DFT results

At the PET-MAD-S 1.6 (machine-learned potential) level, tetragonal copper aluminum gallium selenide (CuAlGaSe$_{4}$) [I$\bar{4}$] shows a mean atomic volume of 24 Å^3/atom.
According to DFT-LDA, rhombohedral cadmium zinc oxide (CdZnO$_{2}$) [R$\bar{3}$m] has a mean atomic volume of 11 Å^3/atom.
According to GGA-PBEsol, cubic yttrium trifluoride (YF$_{3}$) [Pm$\bar{3}$m] has a mean atomic volume of 20 Å^3/atom. Measurements on YF3 (Pnma) find a volume of 11.96 Å³/atom (diffraction).
According to PET-OMAD-S+D3(BJ) (machine-learned potential), monoclinic InPS$_{2}$Te$_{2}$ [C2] (remark: doubtful: it relaxed to a cell whose proportions differ from the given one's by over 8%) has a mean atomic volume of 27 Å^3/atom.
According to BLYP, SrZrN2 [R-3m] (-0.8% biaxial strain in the (0001) plane) has a mean atomic volume of 15 Å^3/atom.
According to GGA-PBE, monoclinic vanadium chromium boride (V$_{9}$Cr$_{3}$B$_{8}$) [P2/m] has a mean atomic volume of 10 Å^3/atom.
According to GGA-PBEsol, rhombohedral indium gallium nitride (InGaN$_{2}$) [R3m] has a mean atomic volume of 13 Å^3/atom.
According to GGA-PBE, rhombohedral Al$_{4}$AsSb$_{3}$ [R3m] has a mean atomic volume of 29 Å^3/atom.
At the r²SCAN+rVV10 level, hexagonal zirconium molybdenum selenide (ZrMoSe$_{4}$) [P$\bar{6}$m2] shows a mean atomic volume of 23 Å^3/atom.
At the GGA-PBEsol level, sulvanite Cu3NbS4 [P-43m] shows a mean atomic volume of 20 Å^3/atom. Experimentally, it has a volume of 20.80 Å³/atom (294 K, diffraction).
At the SevenNet-l3i5 (machine-learned potential) level, tetragonal scandium aluminum nitride (ScAlN$_{2}$) [P4/mmm] shows a mean atomic volume of 10 Å^3/atom.
At the SevenNet-l3i5+D3(BJ) (machine-learned potential) level, In2AlAsSb2 [P3m1] (at 6 GPa) shows a mean atomic volume of 28 Å^3/atom.
At the r2SCAN meta-GGA level, RuCuAl [F-43m] (+3% biaxial strain in the (111) plane) shows a mean atomic volume of 15 Å^3/atom.
According to CHGNet 0.3.0 (machine-learned potential), AlB2-type titanium diboride [P6/mmm] (pressurized to 16 GPa) has a mean atomic volume of 8 Å^3/atom. In experiments on TiB2 (P6/mmm) at ambient pressure, the volume is 8.59 Å³/atom (diffraction).
At the vdW-DF-C09 level, tetragonal Cu-Co compound Cu$_{3}$Co [P4/mmm] shows a mean atomic volume of 11 Å^3/atom.
According to AM05, MgZnO2 [R3m] (-2.25% biaxial strain in the (10-10) plane) has a mean atomic volume of 12 Å^3/atom.
At the PET-OMat-S (machine-learned potential) level, ZrSi2CGe2 [P3m1] shows a mean atomic volume of 17 Å^3/atom.
At the MACE-MPA-0 (machine-learned potential) level, rhombohedral AgCrSSe [R3m] (pressurized to 3 GPa) shows a mean atomic volume of 19 Å^3/atom.
According to GGA-PBE, hexagonal sodium beryllium sulfide (Na$_{2}$Be$_{3}$S$_{4}$) [P$\bar{6}$m2] (-1.2% (0001) biaxial strain) has a mean atomic volume of 20 Å^3/atom.
According to GGA-PBE, orthorhombic Mn-Ga-Al compound Mn$_{2}$GaAl [Pmmm] has a mean atomic volume of 13 Å^3/atom.
According to SevenNet-l3i5 (machine-learned potential), rhombohedral tungsten nickel silicide (WNiSi$_{4}$) [R$\bar{3}$m] (pressurized to 2.5 GPa) has a mean atomic volume of 15 Å^3/atom.
According to GGA-PBE, hexagonal Lu-Ni-Zn compound LuNi$_{6}$Zn$_{6}$ [P6/mmm] has a mean atomic volume of 14 Å^3/atom.
According to r2SCAN meta-GGA, tetragonal strontium lead tin oxide (Sr$_{2}$PbSnO$_{6}$) [I4/m] has a mean atomic volume of 14 Å^3/atom.
According to PET-OMAD-S (machine-learned potential), orthorhombic hafnium zirconium titanium nitride (HfZrTi$_{2}$N$_{4}$) [Cmmm] (+1.5% (001) biaxial strain) has a mean atomic volume of 11 Å^3/atom.
According to GGA-PBE, Sr2ZrNbO6 [P4/mmm] (at 16 GPa) has a mean atomic volume of 13 Å^3/atom.
At the GGA-PBEsol level, orthorhombic Ga$_{4}$As$_{3}$Bi [Pmm2] shows a mean atomic volume of 25 Å^3/atom.
According to GGA-PBEsol, monoclinic Ge$_{3}$SiO$_{8}$ [P2/m] has a mean atomic volume of 9 Å^3/atom.
According to GGA-PBEsol, columbite-type stannic oxide (+2% (010) biaxial strain) has a mean atomic volume of 12 Å^3/atom. Experimentally, unstrained SnO2 (P42/mnm) has a volume of 11.92 Å³/atom (diffraction).
At the PET-MAD-S 1.6 (machine-learned potential) level, YBa2Cu3O7 [Pmmm] shows a mean atomic volume of 13 Å^3/atom. Experiment gives YBa2Cu3O7 (Pmmm) a volume of 13.24 Å³/atom (diffraction).
According to r2SCAN meta-GGA, calcite-type gallium borate [R$\bar{3}$c] has a mean atomic volume of 9 Å^3/atom. When it is measured, the volume is 8.53 Å³/atom (100 K, diffraction).
At the GGA-PBE level, rock-salt vanadium monocarbide [Fm$\bar{3}$m] shows a mean atomic volume of 9 Å^3/atom. In experiments on it, the volume is 9.14 Å³/atom (diffraction).
According to GGA-PBE, monoclinic zirconium oxide (ZrO$_{2}$) [C2/m] has a mean atomic volume of 15 Å^3/atom. In the lab, ZrO2 (P21/c) shows a volume of 11.72 Å³/atom (diffraction).